1. MgSiN2 (R3m, rhombohedral): GW (G0W0@PBEsol) theoretical bandgap 3.14 eV; vs measured: MgSiN2 (wurtzite-type superstructure, orthorhombic, Pna21): band gap = 5.6 eV (powder, X-ray absorption and emission spectroscopy)
2. Ru4Ge3Si (R3), -1.5% biaxial strain in the (0001) plane: HSE06@PBE (remark: doubtful: the k-points may have missed a band edge, or a crossing of bands) theoretical bandgap 0.36 eV
3. BiMn2SrO6 (I4mm, tetragonal), FM ordering: hybrid DFT (HSE06) theoretical bandgap 0.00 eV
4. ordered CaZr0.5Ti0.5O3 (P4/mmm, tetragonal), using the Pb2ZrTiO6 cell parameters: r²SCAN+rVV10 theoretical bandgap 2.78 eV
5. PbGe9 (R3m, rhombohedral): SCAN theoretical bandgap 0.00 eV
6. ordered W0.5Mo0.5SSe (Pm, monoclinic), +3% uniaxial deformation along [100]: PBE+D3(BJ) theoretical bandgap 0.73 eV; vs measured: W0.5Mo0.5SSe (alloy, P63/mmc): optical gap = 1.74 eV (nanostructure, UV-Vis absorbance)
7. Sn2GeC (I212121, orthorhombic), +1.2% (001) biaxial strain: DFT (PBEsol) theoretical bandgap 0.00 eV
8. rutile-type SiO2: GW (G0W0@PBE) theoretical bandgap 7.93 eV; vs measured: optical gap = 8.75 eV (single crystal, 290 K, optical absorption threshold)
9. Janus SnSSe: GW (G0W0@LDA) theoretical bandgap 1.14 eV; vs measured: SnSSe (alloy, P-3m1): band gap = 1.59 eV (nanostructure, diffuse reflectance)
10. VWO4 (Cmmm, orthorhombic), NM calculation: DFT (PBEsol) theoretical bandgap 0.00 eV
11. ordered W0.5Mo0.5S1.25Se0.75 (Cm, monoclinic), sheared by +6.75% between the [001] and [010] axes: HSE06@PBE theoretical bandgap 1.32 eV
12. NiCs2F6 (Fm-3m, cubic): DFT (PBE) theoretical bandgap 1.77 eV
13. ordered Cd0.5Mg0.5Te (P3m1, trigonal): HSE06@PBE theoretical bandgap 1.95 eV
14. Sn3La5 (P63/mcm, hexagonal), +3% (10-10) biaxial strain: DFT (PBEsol) theoretical bandgap 0.00 eV
15. WNbS3Te (P3m1, trigonal), -3% (0001) biaxial strain: DFT (PBE) theoretical bandgap 0.00 eV
16. SrFCl (F-43m): hybrid DFT (HSE06) theoretical bandgap 7.81 eV